{"compound": "ZrCo6Ge4Si2", "space_group": "P-6m2", "method": "GGA-PBEsol", "energy of formation [eV per atom]": -0.51}
{"compound": "KSrCO3F", "space_group": "P-6m2", "method": "DFT-LDA", "volume [Å³ per atom]": 14.9, "experimental value": "volume 16.07 Å³/atom (293 K, diffraction)"}
{"compound": "W2FePt9", "space_group": "P4/mmm", "method": "BEEF-vdW", "density of states within about 0.4 eV of the Fermi level [states/eV per atom]": 1.031, "spin polarisation near the Fermi level [%]": -40.29, "largest spin moment on one atom [μB]": 3.212}
{"compound": "Al3SbAs2", "space_group": "P-3m1", "system": "P3m1 chemical order, 17% hetero-pairs", "method": "HSE", "theoretical band gap [eV]": 0.00}